PET-OMAD-S (machine-learned potential) gives a neutral C interstitial in R8 Ge (R-3) (32-atom cell, from the pure elements) a defect formation enthalpy ΔHf of 2.80 eV.
r2SCAN gives O substituting for N (next to 4 Si) in GeSi5N8 (R-3m) (1 in 16) a unit-cell edge length a of 5.537 Å, a lattice constant c of 13.63 Å, an average of the 4 shortest interatomic distances from the doping site of 1.977 Å and a relative change in volume per atom of 1.032 %.
PBE predicts that an As dopant on a Ge site (5-fold site) in Ge3IrLa (I4mm) (1 in 15) has a ΔE_sub of -0.15 eV.
PBEsol predicts that a Pb dopant on an Al site (site 2 of 2) in Al2O8SnZn3 (Cm) (1 in 4) has a calculated largest gap near EF of 0.672 eV and a calculated energy separation between the highest filled and lowest empty states of 0.000 eV.
PET-MAD-S 1.6 (machine-learned potential) gives AlGa2In2Sb5 (R3m) a formation enthalpy of -0.22 eV/atom.
RPBE predicts that a (001)-oriented GeO4Si surface (P2_1) (14.0 Å film) (remark: doubtful: it includes the strain energy of another functional's geometry) has a surface energy of 1.32 J/m^2.
LDA predicts that a (110)-oriented B2 CoFe surface (10.1 Å film) (remark: doubtful: it includes the strain energy of another functional's geometry) has a surface energy of 2.78 J/m^2.
LDA predicts that the (100) surface of MnP-type NiSi (Pnma) (10.3 Å film) has a DOS near EF (about ±0.2 eV) of 0.415 states/eV per atom.
PET-OMAD-S (machine-learned potential) gives HfS4Zr (P2_1/m) a V/N of 19.3 Å³/atom.
HSE06 gives a neutral Rb self-interstitial in rock-salt BrRb (Fm-3m) (32-atom cell) (remark: doubtful) a net spin magnetisation per cell of 0.988 μB.
HSE06@PBE predicts that MgO has a calculated Eg (direct) of 6.891 eV. As measured, it has a band gap of 7.8 eV (rock-salt, approximate).
PBE predicts that IrO5W (Amm2) has a unit-cell edge length a of 3.790 Å, a unit cell dimension b of 3.947 Å, a lattice constant c of 12.45 Å, a ρ of 8.133 g/cm3, a mean NN distance of 1.901 Å and a closest atom–atom distance of 1.795 Å.
WC predicts that CdI2-type PdTe2 (remark: doubtful: it includes the strain energy of another functional's geometry) has a formation enthalpy of -0.29 eV/atom. Experiment gives PdTe2 (P-3m1) a formation enthalpy of -75.75 kJ/mol, or -0.2617 eV/atom (298.15 K, solution calorimetry).
PET-MAD-S 1.6+D3(BJ) (machine-learned potential) predicts that a two-dimensional (2D) nanosheet of I2Pb (P6_3mc) (4 layers) has a cleavage energy of 0.19 J/m^2.
LDA (VWN) predicts that Ge2SSe (Pmc2_1) has a calculated bandgap of 1.02 eV. Measurements on Ge2SSe (alloy, Pnma) find a band gap of 1.28 eV (optical absorption).
PBE predicts that a (010)-oriented HMoV surface (Cm) (6.3 Å film) has a surface energy of 2.60 J/m^2.
PBEsol predicts that a C dopant on a N site (next to 3 Nb and 3 Ta) in N4Nb3Ta (P-6m2) (1 in 16) has a DOS near EF (about ±0.4 eV) of 0.234 states/eV per atom.
HSE06@PBE gives Mg2O3Zn (P-3m1) a calculated bandgap of 4.98 eV.
PBE predicts that a two-dimensional (2D) nanosheet of GaIn2SSe2 has a mean NN distance of 2.537 Å, a thickness between the outermost atoms of 5.350 Å, a unit-cell edge length a of 3.929 Å, a unit cell dimension b of 20.41 Å, an average distance between Se and its 3 nearest neighbours of 2.603 Å and an average distance between S and its 3 nearest neighbours of 2.522 Å.
PBE+D3 predicts that a (100)-oriented Br2CsLi surface (P4/nmm) (10.5 Å film) has a VBM depth below vacuum of 6.03 eV.
PBEsol predicts that a (111)-oriented Cu surface (8.3 Å film) has a mean NN distance of 2.505 Å, an extent of the slab's atomic coordinates along the surface normal of 6.116 Å and a closest atom–atom distance of 2.505 Å.
PBEsol gives Sn3Ge3N8 (P-6) a unit-cell edge length a of 8.423 Å and a lattice constant c of 3.248 Å.
r2SCAN predicts that a slab model of the (110) surface of CoSiV (about 12 Å thick (on the ordered crystal's own axes), with Ti for the outermost Si) has a DOS near EF (about ±0.2 eV) of 0.350 states/eV per atom, a degree of spin polarisation around EF of 3.15 % and a highest spin moment of any atom of 1.135 μB.
r2SCAN gives Bi3Sr (Pm-3m) (remark: doubtful) a DOS near EF (about ±0.2 eV) of 0.481 states/eV per atom and a mean carrier speed at the Fermi energy of 9.514 10⁵ m/s.